Within PET-OMat-S (machine-learned potential), intermetallic Co$_{5}$Cu in No. 187 is found to have a volume of 11.0 A^3/atom.
Al$_{8}$As$_{3}$Sb$_{5}$ in No. 160 (under 8 GPa pressure) was studied in HSE06 hybrid DFT, where its volume equals 24.2 A^3/atom.
Within r2SCAN+SOC, Pd$_{2}$LaSbAs in No. 129 is found to have a volume of 21.3 A^3/atom.
Within PET-OMat-S (machine-learned potential), intermetallic CuInSn in No. 166 is found to have a volume of 22.2 A^3/atom.
Within MACE-MPA-0 (machine-learned potential), V2Os in P-3m1 is found to have a volume of 13.7 A^3/atom.
Zn$_{3}$SiGe$_{2}$C$_{3}$S$_{3}$ in No. 157 (P31m ordered phase, 67% dissimilar pairs) was studied in r2SCAN meta-GGA, where its volume equals 14.7 A^3/atom.
V5Si in Cmmm (at 5 GPa) was studied in N12, where its volume equals 12.5 A^3/atom.
Within r2SCAN+D3(BJ), RuBi$_{4}$Br$_{2}$ (ruthenium bismuth bromide) in No. 87 is found to have a volume of 31.5 A^3/atom.
Within DFT-LDA, intermetallic TiW$_{5}$ in No. 12 is found to have a volume of 15.3 A^3/atom.
BeMg$_{3}$N$_{2}$O in No. 123 was studied in PBE0, where its volume equals 10.2 A^3/atom.
Within optB86b-vdW, Ta$_{4}$RhSi (tantalum rhodium silicide) in No. 97 is found to have a volume of 16.6 A^3/atom.
Within r2SCAN meta-GGA, CuAu5In2 in Pmm2 is found to have a volume of 17.8 A^3/atom.
NiRuF$_{6}$ (nickel ruthenium fluoride) in No. 149 (-3% strain applied along the [1$\bar{1}$00] axis) was studied in MACE-MPA-0 (machine-learned potential), where its volume equals 11.9 A^3/atom.
ZrPd7 in Fm-3m (at 3 GPa) was studied in r2SCAN meta-GGA, where its volume equals 15.3 A^3/atom.
Experimentally, C6H16ClN (P31c) at ambient pressure has a volume of 8.60 Å³/atom (120 K, diffraction). C$_{6}$H$_{16}$ClN in No. 159 (under 1 GPa pressure) was studied in CHGNet 0.3.0+D3(BJ) (machine-learned potential), where its volume equals 7.4 A^3/atom.
BiNiNO in No. 129 was studied in DFT (PBEsol), where its volume equals 13.1 A^3/atom.